Relaxed structures from a DFT study of SnO2 (P42/mnm) with S on 1.04% of the O sites (5.7×10²⁰ cm⁻³); periodic array of neutral dopants, at the undoped r2SCAN lattice

They can include metastable forms, forms that only their symmetry keeps from distorting, and reference structures, such as a clean host or a free molecule. Many lattices were held, and may come from another functional.

A doped cell (95 O, 1 S and 48 Sn atoms), relaxed in r2SCAN on the undoped crystal's lattice:
144
Lattice="-9.5187 9.5187 0 -9.5187 -9.5187 0 9.5187 0 9.6027" pbc="T T T"
O -10.947 -6.238 0
O -6.201 -6.141 0
Sn -9.512 -4.754 0
Sn -14.285 -4.744 0
Sn -4.748 -4.748 0
O -12.816 -3.313 0
O -8.053 -3.307 0
O -15.721 -1.461 0
O -10.968 -1.457 0
O -6.212 -1.465 0
O -1.594 -1.548 0
Sn -0.243 -0.156 0
Sn -14.281 0.032 0
Sn -9.517 0 0
Sn -4.763 -0.01 0
S -17.343 1.094 0
O -3.299 1.441 0
O -12.792 1.452 0
O -8.059 1.454 0
O -10.988 3.315 0
O -6.212 3.314 0
Sn -9.529 4.756 0
O -12.839 6.187 0
O -8.061 6.198 0
O -8.57 -5.651 1.615
O -10.443 -3.835 1.597
O -5.675 -3.832 1.622
Sn -11.901 -2.379 1.592
Sn -7.137 -2.381 1.606
Sn -2.426 -2.427 1.639
O -13.357 -0.933 1.591
O -8.594 -0.93 1.598
O -3.851 -0.943 1.607
O -10.436 0.93 1.597
O -5.68 0.928 1.594
O -1 0.872 1.622
Sn -11.899 2.379 1.608
Sn -7.136 2.385 1.588
Sn -2.39 2.383 1.601
O -13.362 3.831 1.622
O -8.598 3.833 1.596
O -3.835 3.84 1.591
O -10.454 5.68 1.605
O -5.685 5.693 1.601
Sn -7.156 7.138 1.6
O -8.73 8.461 1.624
Sn -7.039 -7.021 1.701
O -15.053 1.036 1.655
Sn -9.518 -4.748 3.206
Sn -4.742 -4.742 3.228
O -8.058 -3.3 3.211
O -3.303 -3.315 3.239
O -1.484 -1.457 3.213
O -10.974 -1.449 3.187
O -6.217 -1.447 3.204
Sn -14.251 -0.001 3.209
Sn -9.521 -0.002 3.195
Sn -4.76 0.006 3.2
Sn 0.005 -0.005 3.202
O -12.777 1.44 3.225
O -8.065 1.445 3.172
O -3.315 1.467 3.204
O 1.478 1.458 3.223
O -10.971 3.313 3.203
O -6.217 3.306 3.187
O -1.442 3.3 3.188
Sn -9.513 4.76 3.201
Sn -4.759 4.762 3.192
O -8.042 6.191 3.21
O -3.297 6.214 3.192
O -6.24 8.1 3.182
O -6.201 -6.164 3.298
O -5.677 -8.591 4.807
O -3.82 -5.676 4.82
O -10.44 -3.831 4.801
O -5.664 -3.807 4.82
O -0.921 -3.831 4.802
Sn -11.888 -2.371 4.781
Sn -7.133 -2.369 4.809
Sn -2.369 -2.371 4.822
O -8.6 -0.929 4.795
O -3.842 -0.936 4.799
O 0.919 -0.929 4.807
O -10.426 0.929 4.804
O -5.677 0.928 4.795
O -0.908 0.929 4.798
Sn -11.882 2.385 4.81
Sn -7.156 2.358 4.76
Sn -2.364 2.385 4.793
Sn 2.363 2.358 4.843
O -8.603 3.824 4.798
O -3.82 3.842 4.783
O 0.916 3.824 4.805
O -5.664 5.712 4.782
Sn -7.133 7.149 4.794
O -3.842 8.583 4.804
O -6.201 3.355 6.305
O -3.315 -8.052 6.399
O -6.217 -6.212 6.416
O -1.442 -6.218 6.414
Sn -4.759 -4.756 6.411
Sn 0 -4.748 6.397
O -8.042 -3.328 6.392
O -3.297 -3.304 6.41
O 1.461 -3.3 6.392
O -11.003 -1.457 6.39
O -6.24 -1.418 6.421
O -1.456 -1.449 6.415
O 3.301 -1.447 6.398
Sn -9.513 -0.005 6.401
Sn -4.733 -0.001 6.394
Sn -0.003 -0.002 6.408
Sn 4.759 0.006 6.403
O -3.259 1.44 6.377
O 1.454 1.445 6.431
O -8.04 1.458 6.38
O -1.452 3.313 6.399
Sn -4.742 4.776 6.375
Sn 0.005 4.76 6.402
O -3.303 6.203 6.364
O -5.535 1.036 7.948
Sn -7.039 2.498 7.901
O -1 -8.647 7.98
Sn -2.39 -7.136 8.001
O -3.835 -5.679 8.012
O 0.949 -5.651 7.988
O -5.685 -3.825 8.002
O -0.925 -3.835 8.005
O 3.844 -3.832 7.98
Sn -7.156 -2.38 8.003
Sn -2.383 -2.379 8.011
Sn 2.382 -2.381 7.997
O -8.73 -1.057 7.979
O -3.839 -0.933 8.011
O 0.925 -0.93 8.005
O 5.668 -0.943 7.996
O -0.917 0.93 8.005
O 3.839 0.928 8.009
Sn -2.381 2.379 7.995
Sn 2.383 2.385 8.015
O -3.844 3.831 7.981
O 0.921 3.833 8.007
O -0.936 5.68 7.997
Sn -2.426 7.092 7.963

A doped cell (95 O, 1 S and 48 Sn atoms), relaxed in r2SCAN on the undoped crystal's lattice:
144
Lattice="-9.5187 9.5187 0 -9.5187 -9.5187 0 9.5187 0 9.6027" pbc="T T T"
S -8.118 -8.118 0
O -10.941 -6.24 0
O -6.166 -6.166 0
Sn -14.273 -4.755 0
Sn -9.493 -4.766 0
Sn -4.747 -4.747 0
O -12.824 -3.305 0
O -8.057 -3.294 0
O -3.329 -3.329 0
O -1.583 -1.583 0
O -10.971 -1.452 0
O -6.207 -1.468 0
O -15.759 -1.422 0
Sn -0.218 -0.218 0
Sn -14.284 0.025 0
Sn -9.518 0.001 0
Sn -4.763 -0.01 0
O -12.812 1.462 0
O -8.062 1.457 0
O -3.312 1.452 0
O -10.987 3.312 0
O -6.208 3.311 0
Sn -9.528 4.756 0
O -8.067 6.207 0
O -8.522 -5.594 1.638
O -10.448 -3.84 1.592
O -5.681 -3.839 1.625
Sn -11.899 -2.38 1.59
Sn -7.138 -2.381 1.607
Sn -2.431 -2.431 1.643
O -13.359 -0.929 1.592
O -8.591 -0.924 1.597
O -3.846 -0.941 1.607
O -1.036 0.82 1.621
O -10.443 0.927 1.597
O -5.683 0.924 1.595
O -15.113 0.996 1.638
Sn -11.9 2.381 1.607
Sn -7.135 2.384 1.587
Sn -2.382 2.37 1.6
O -13.358 3.837 1.625
O -8.595 3.836 1.595
O -3.826 3.838 1.594
O -10.46 5.673 1.607
O -5.681 5.693 1.594
Sn -7.148 7.137 1.6
O -8.699 8.482 1.621
Sn -7.014 -7.014 1.715
Sn -9.519 -4.741 3.207
Sn -4.738 -4.738 3.232
O -8.068 -3.28 3.218
O -3.308 -3.308 3.243
O -10.971 -1.452 3.184
O -1.471 -1.471 3.214
O -6.211 -1.449 3.204
Sn -14.26 0 3.207
Sn -9.521 -0.003 3.195
Sn -4.759 0.006 3.201
Sn 0.001 0.001 3.2
O -8.07 1.449 3.168
O -12.799 1.451 3.218
O -3.322 1.473 3.207
O 1.471 1.471 3.225
O -10.968 3.307 3.204
O -6.214 3.305 3.185
O -1.427 3.286 3.185
Sn -9.513 4.76 3.201
Sn -4.756 4.762 3.19
O -8.046 6.197 3.207
O -3.299 6.219 3.191
O -6.233 8.092 3.185
O -6.177 -6.177 3.314
Sn -2.366 -7.134 4.809
O -3.81 -5.667 4.823
O -5.667 -3.81 4.823
O -0.928 -3.836 4.802
Sn -11.887 -2.368 4.778
Sn -7.134 -2.366 4.809
Sn -2.368 -2.368 4.825
Sn 2.385 -2.366 4.793
O -8.595 -0.918 4.8
O -3.836 -0.928 4.802
O 0.923 -0.918 4.802
O -10.436 0.923 4.8
O -5.686 0.923 4.795
O -0.918 0.923 4.802
O 3.833 0.923 4.807
Sn -7.16 2.359 4.754
Sn -2.366 2.385 4.793
Sn 2.359 2.359 4.848
O -8.596 3.833 4.795
O 0.923 3.833 4.807
O -3.81 3.852 4.779
O -5.667 5.709 4.779
O -0.928 5.683 4.801
O -3.836 8.591 4.801
O -6.177 3.342 6.289
O -3.322 -8.046 6.396
O -6.214 -6.214 6.418
O -1.427 -6.233 6.418
Sn -4.756 -4.756 6.413
Sn 0 -4.741 6.396
O -8.046 -3.322 6.396
O -3.299 -3.299 6.412
O 1.451 -3.28 6.384
O -10.99 -1.471 6.389
O -1.452 -1.452 6.419
O -6.233 -1.427 6.418
O 3.307 -1.449 6.399
Sn -9.518 0.001 6.403
Sn -4.741 0 6.396
Sn -0.003 -0.003 6.408
Sn 4.76 0.006 6.402
O 1.449 1.449 6.434
O -8.048 1.471 6.378
O -3.28 1.451 6.384
O -1.449 3.307 6.399
Sn -4.738 4.78 6.37
Sn 0.006 4.76 6.402
O -3.308 6.21 6.359
Sn -7.014 2.505 7.887
O -1.036 -8.699 7.981
Sn -2.382 -7.148 8.003
O -3.826 -5.681 8.009
O 0.996 -5.594 7.965
O -5.681 -3.826 8.009
O -0.929 -3.84 8.011
O 3.837 -3.839 7.977
Sn -7.148 -2.382 8.003
Sn -2.38 -2.38 8.013
Sn 2.381 -2.381 7.996
O -8.699 -1.036 7.981
O -3.84 -0.929 8.011
O 0.927 -0.924 8.005
O 5.673 -0.941 7.996
O -0.924 0.927 8.005
O 3.836 0.924 8.008
O -5.594 0.996 7.965
Sn -2.381 2.381 7.996
Sn 2.384 2.384 8.016
O -3.839 3.837 7.977
O 0.924 3.836 8.008
O -0.941 5.673 7.996
Sn -2.431 7.088 7.959
